LuMn2Sn2 [I4/mmm] | HSE06 hybrid DFT (remark: not the ground state) | volume: 23 Å³/atom
Ag1 B1 C4 N4 [P-43m] | MACE-MPA-0 (machine-learned potential) | volume: 19 Å³/atom
Ir2Ga2Sn [P-3m1] | DFT (PBEsol) | volume: 17 Å³/atom
Bi2 Ga1 Ti3 Zr3 [P-62m], (0001)-plane biaxial strain: +0.8% | MACE-MPA-0 (machine-learned potential) | volume: 21 Å³/atom
Ge6 Hf1 Ni6 [P6/mmm], (0001)-plane biaxial strain: -0.75% | MACE-MPA-0 (machine-learned potential) | volume: 14 Å³/atom
Al1 V3 [Cmcm] | PET-OMAD-S (machine-learned potential) | volume: 13 Å³/atom
Al3 B2 P5 [R3m] | DFT (PBEsol) | volume: 17 Å³/atom
Cd1 P2 Si1 [I-42d], -2.4% [110] uniaxial strain | PET-OMat-S (machine-learned potential) | volume: 21 Å³/atom
Al1 Cr1 F6 [R-3] | MACE-MPA-0 (machine-learned potential) | volume: 13 Å³/atom
Nb5 Si3 [I4/mcm], (110)-plane biaxial strain: -2.4% | DFT (PBEsol) | volume: 15 Å³/atom [expt.: unstrained Nb5 Si3 (I4/mcm): volume 16.03 Å³/atom (diffraction)]
Al2 O5 Si1 [Cmcm] | rigid-ion Morse (force field) (remark: doubtful: it relaxed to a cell whose proportions differ from the given one's by over 8%) | volume: 9 Å³/atom [expt.: Al2 O5 Si1 (P-1): volume 9.13 Å³/atom (diffraction)]
In2 Pb7 [P-31m] | DFT (PBEsol) | volume: 29 Å³/atom
La2 O6 Sn1 Sr1 [R3], (0001)-plane biaxial strain: +1% | MACE-MPA-0 (machine-learned potential) | volume: 16 Å³/atom
Co1 Mg1 O6 Sn2 [R3] | DFT (PBEsol) | volume: 11 Å³/atom
Co6 Mo7 [R-3m], +3% [1-100] uniaxial strain | r2SCAN meta-GGA | volume: 13 Å³/atom
Ir1 Si1 U1 [Pnma], (001)-plane biaxial strain: +0.5% | DFT (PBEsol) | volume: 17 Å³/atom
AlB2-type MoB2, (11-20)-plane biaxial strain: -3% | PET-MAD-S 1.6 (machine-learned potential) | volume: 8 Å³/atom [expt.: unstrained MoB2 (P6/mmm): volume 8.27 Å³/atom (diffraction)]
C1 O2 [Pbcn] | HSE06+D3 (remark: doubtful: two programs disagree under rVV10) | volume: 15 Å³/atom [expt.: C1 O2 (Pa-3): volume 14.82 Å³/atom (150 K, diffraction)]
Ti4Cu3 [I4/mmm] | EAM (force field) | volume: 15 Å³/atom
Hg3 S2 Te3 Zn2 [Imm2] | DFT-LDA | volume: 27 Å³/atom
Pb1 Pt7 [Fm-3m], (110)-plane biaxial strain: +1% | r2SCAN meta-GGA | volume: 16 Å³/atom
Co2 Si3 W1 [P-4m2], (001)-plane biaxial strain: -0.8% | SOGGA | volume: 13 Å³/atom
Au2 Hf1 [I4/mmm], P = 3 GPa | r2SCAN meta-GGA | volume: 18 Å³/atom
PdCuAuIn [Pmmm] | DFT (PBEsol) | volume: 16 Å³/atom
Br1 Hg1 [I4/mmm] | rev-vdW-DF2 | volume: 31 Å³/atom [expt.: volume 30.00 Å³/atom (diffraction)]
Mg3Hg3Se2Te4 [P3m1] | DFT (PBEsol) | volume: 32 Å³/atom
thortveitite-type In2Si2O7, -0.8% [001] uniaxial strain | DFT (PBEsol) | volume: 12 Å³/atom [expt.: unstrained In2Si2O7 (C2/m): volume 11.89 Å³/atom (300 K, diffraction)]
C1 Ga2 Mn2 Y2 [C2/m] | PET-OMat-S (machine-learned potential) | volume: 17 Å³/atom
PdSn3 [Cmce], +1% biaxial strain in the (001) plane | DFT (PBEsol) | volume: 23 Å³/atom [expt.: unstrained PdSn3 (Cmce): volume 22.60 Å³/atom (diffraction)]
Al2 In2 S1 Te3 [P3m1] | rev-vdW-DF2 | volume: 31 Å³/atom
Fe1 Li2 Ni9 [P4/mmm] | PET-OMat-S (machine-learned potential) | volume: 11 Å³/atom
Co1 Fe1 Zn1 [P63/mmc] | DFT (PBEsol) | volume: 11 Å³/atom